{"compound": "TaLuO4", "space_group": "P-4m2, #115", "method": "PBE", "remark": "doubtful", "cell volume per atom [Å³/atom]": 11.5, "experiment": "TaLuO4 (P2/c): volume = 11.92 Å³/atom (diffraction)"}
{"compound": "CdPb2As2", "space_group": "Cmc21, #36", "system": "shear strain of +4.5% between the [100] and [001] directions", "method": "PBE", "hole effective mass (harmonic mean over directions) [m_e]": 0.195, "strain energy [meV per atom]": 2.078, "shearing stress [GPa]": 0.515}
{"compound": "In5AlSb6", "space_group": "Immm", "method": "PBEsol", "mean density of states in a window of roughly ±0.4 eV centred on EF [states/eV per atom]": 0.479}
{"compound": "HgLi3", "space_group": "Fm-3m, #225", "method": "PBE+D3(BJ)", "mean density of states in a window of roughly ±0.2 eV centred on EF [states/eV per atom]": 0.394, "average Fermi velocity [10⁵ m/s]": 8.221}
{"compound": "ordered GeS0.5Se0.5", "system": "nanosheet", "method": "PBE", "CBM depth below vacuum [eV]": 3.35}
{"compound": "BSnN2Cl", "space_group": "I-4m2, #119", "method": "PBEsol", "static dielectric constant": 17.2}
{"compound": "Al2GaBiSb4", "space_group": "P-4m2, #115", "method": "r2SCAN", "remark": "doubtful: the gap is so narrow that the bands may be inverted", "hole effective mass (harmonic mean over directions) [m_e]": 0.424}
{"compound": "PbCl2-type YbH2", "system": "[100] axis strained by +2%, remaining dimensions unchanged", "method": "HSE06", "remark": "4f levels left out", "calculated minimum vertical band gap [eV]": 5.083}
{"compound": "Sr2TiRuO6", "space_group": "P4/mmm", "system": "+1.6% biaxial strain in the (001) plane", "method": "r2SCAN", "remark": "doubtful", "magnetic moment [Bohr magnetons per atom]": 0.20}
{"compound": "L10 FeNi", "space_group": "P4/mmm, #123", "method": "WC", "magnetic moment [Bohr magnetons per atom]": 1.56, "experiment": "FeNi (alloy, Fm-3m): saturation moment per atom = 1.64 μB (magnetic induction)"}
{"compound": "CrVF6", "system": "nanosheet", "method": "HSE06", "remark": "doubtful: the run may have ended in a false, metastable or unconverged electronic or spin state", "work function [eV]": 6.86}
{"compound": "ScYO3", "space_group": "R3c", "method": "PBE", "E_form [eV atom⁻¹]": -3.55}
{"compound": "Ti3WO8", "space_group": "C2/m, #12", "system": "biaxial ε∥ = +2%, (001) plane", "method": "AM05", "mean density of states in a window of roughly ±0.4 eV centred on EF [states/eV per atom]": 0.586}
{"compound": "Li2TiWO6", "space_group": "R3", "system": "+2.4% uniaxial strain along [0001], other dimensions held", "method": "HSE06", "calculated minimum vertical band gap [eV]": 4.305}
{"compound": "ZrHfPb2O6", "space_group": "P4/mmm, #123", "method": "HSE06@PBE", "calculated band gap [eV]": 3.51}
{"compound": "PtCrO2", "space_group": "C2/m", "system": "+2.4% uniaxial strain along [001]", "method": "MACE-MPA-0 (machine-learned potential)", "cell volume per atom [Å³/atom]": 11.9}
{"compound": "GdRb3Cl6", "space_group": "Fm-3m, #225", "method": "PBE+U", "E_form [eV atom⁻¹]": -2.47}
{"compound": "ordered ZnS0.75Se0.25", "space_group": "P3m1, #156", "system": "uniaxial [0001] strain of +2%", "method": "Stillinger-Weber (force field)", "cell volume per atom [Å³/atom]": 20.7}
{"compound": "Al2BiLuO6", "space_group": "R3, #146", "system": "biaxial ε∥ = -1.2%, (0001) plane", "method": "SevenNet-0 (machine-learned potential)", "strain energy [meV per atom]": 4.136, "mean in-plane stress (negative in compression) [GPa]": -5.101}
{"compound": "HfKCsF6", "space_group": "P3m1, #156", "system": "biaxial ε∥ = +1.2%, (0001) plane", "method": "PBEsol", "a-axis lattice constant [angstrom]": 6.241, "cell length c [angstrom]": 4.802, "D_calc [g/cm^3]": 4.762, "mean distance to the closest neighbouring atom [angstrom]": 2.194, "shortest Cs–neighbor distance in the first coordination shell [angstrom]": 3.017, "longest Cs bond length in the first coordination shell [angstrom]": 3.164}
{"compound": "cubic CsO4Cl", "system": "biaxial ε∥ = +2.4%, (001) plane", "method": "GW (G0W0 from PBEsol)", "calculated minimum vertical band gap [eV]": 8.555}
{"compound": "PbSiCSn", "space_group": "R3m, #160", "method": "r2SCAN+rVV10", "cell volume per atom [Å³/atom]": 20.8}
{"compound": "WZ InP", "method": "GFN1-xTB (tight binding)", "elastic stiffness c44 [GPa]": 20.28, "isotropic Poisson ratio (VRH)": 0.333, "empirically predicted hardness HV [GPa]": 3.854, "longitudinal sound velocity vl (polycrystalline) [km s⁻¹]": 4.739, "transverse elastic wave velocity in the polycrystal [km s⁻¹]": 2.373, "Debye temperature from elastic wave velocities [K]": 265.1, "experiment": "InP (F-43m): Poisson's ratio = 0.36, Vickers hardness = 406 kgf/mm² (single crystal), longitudinal speed of sound = 4.99 km/s, transverse speed of sound = 3.1 km/s; InP (zincblende, F-43m): Debye temperature = 321 K (300 K)"}
{"compound": "Fe2Mn8La9As10", "space_group": "Immm, #71", "method": "PBE", "cell volume per atom [Å³/atom]": 20.5}
{"compound": "ordered Hf0.75Ti0.25S2", "space_group": "Cmmm, #65", "method": "PBEsol", "E_form [eV atom⁻¹]": -1.20}
{"compound": "ordered Sn0.5Ge0.5O2", "space_group": "Cmmm, #65", "system": "biaxial ε∥ = -3%, (010) plane", "method": "CHGNet 0.3.0 (machine-learned potential)", "lowest q = 0 optical phonon frequency ν_opt (minus sign if imaginary) [cm^-1]": -48.33}
{"compound": "LiNbO3-type SnMnO3", "method": "SevenNet-l3i5 (machine-learned potential)", "GH [GPa]": 60.36, "Young's modulus E in the Hill approximation [GPa]": 159.9}
{"compound": "ordered Cd0.25Zn0.75S", "space_group": "P3m1, #156", "method": "PBE", "cell volume per atom [Å³/atom]": 22.0}
{"compound": "ordered W0.25Mo0.75S2", "space_group": "Imm2, #44", "system": "(010) biaxial strain, ε∥ = +1%, ε⊥ = 0", "method": "vdW-DF-C09", "remark": "doubtful", "average electron effective mass [m_e]": 0.62}
{"compound": "AlBN2", "space_group": "Pmm2, #25", "system": "1.5 GPa", "method": "r2SCAN+rVV10", "remark": "doubtful", "hole effective mass (harmonic mean over directions) [m_e]": 1.385}
{"compound": "MnCaO3", "space_group": "I4/mcm, #140", "method": "PBE", "E_form [eV atom⁻¹]": -2.30, "experiment": "MnCaO3 (Pnma): formation enthalpy = -1238 kJ/mol (powder)"}
{"compound": "Mn2Sb2Te5", "space_group": "P-3m1", "system": "-0.75% uniaxial strain along [11-20]", "method": "PBE+D3(BJ)", "average lateral strain [%]": 0.216}